LaCu3O4 (Pm-3n, cubic), at 4 GPa by r2SCAN → theoretical band gap 0.00 eV
ErSeBr (Pmmn) by HSE06+D3(BJ) (remark: not the ground state) → theoretical band gap 3.05 eV
Bi6GeTe3Se2 (C2/m, monoclinic) by HSE06 → theoretical band gap 0.00 eV
C4H4N8O2 (P21/c, monoclinic), +2.4% uniaxial strain along [001], other dimensions held by HISS → theoretical band gap 4.09 eV
Ta2Co2AlBi (I-42d, tetragonal) by vdW-DF2 → theoretical band gap 0.83 eV
niobium hemicarbide (P-3m1, trigonal), -1% biaxial strain in the (11-20) plane by HSE06 → theoretical band gap 0.00 eV [expt.: unstrained NbC0.5 (alloy, orthorhombic): band gap 0 eV (a metal, no gap)]
Mg2YAsO6 (R3, rhombohedral), R3 order with 100% unlike pairs by HSE06 → theoretical band gap 5.75 eV
Pb6S2SeTe3 (Pmmm, orthorhombic), +0.75% biaxial strain in the (001) plane by HSE06 → theoretical band gap 0.39 eV
PtV2Ge4 (R-3m, rhombohedral), on the lattice of PtNi2Ge4 by LDA → theoretical band gap 0.00 eV
N (Immm) by rev-vdW-DF2 → theoretical band gap 6.92 eV [expt.: N2 (Pa-3): optical gap 8.5 eV (film, 6 K, VUV absorption)]
C8H6ClN (P-1, triclinic) by LDA → theoretical band gap 3.59 eV
Mn3Ir (Pm-3m) by LDA → theoretical band gap 0.00 eV [expt.: band gap 0 eV (L12 (AuCu3 type), metallic, no gap)]